Calculated properties

In2Ga2AlSb5 (space group R3m, #160) by MACE-MPA-0+D3(BJ) (machine-learned potential) => volume 31.1 Å³/atom
NbMoS2Se2 (space group P-6m2, #187) by rev-vdW-DF2 => calculated electronic band gap 0.00 eV
α-Si3N4 (space group P31c), -3% biaxial strain in the (0001) plane by DFT-PBE => direction-averaged hole mass mh (harmonic mean) 1.635 mₑ
SiSn (space group F-43m) by DFT (LDA) => calculated electronic band gap 0.19 eV
La3Ir8Ag (space group R3m, #160), biaxial ε∥ = +1.5%, (0001) plane by DFT-PBEsol => calculated electronic band gap 0.00 eV
Ba3Sn2Te7 (space group I4/mmm), at 2 GPa by DFT (LDA) (remark: doubtful) => average DOS within approximately ±0.4 eV of the Fermi level 0.340 states/eV per atom
La2ZnZrO6 (space group Fm-3m, #225) by MACE-MPA-0 (machine-learned potential) => volume 13.6 Å³/atom
DyCoSi (space group Pnma, #62) by PET-OMat-S (machine-learned potential) => volume 16.6 Å³/atom [expt.: volume = 16.86 Å³/atom (diffraction)]